Computed values

formula, theory, formation energy [eV per atom], observed
S-MgCuAl2, DFT-PBEsol, -0.2, formation enthalpy -0.164 eV per atom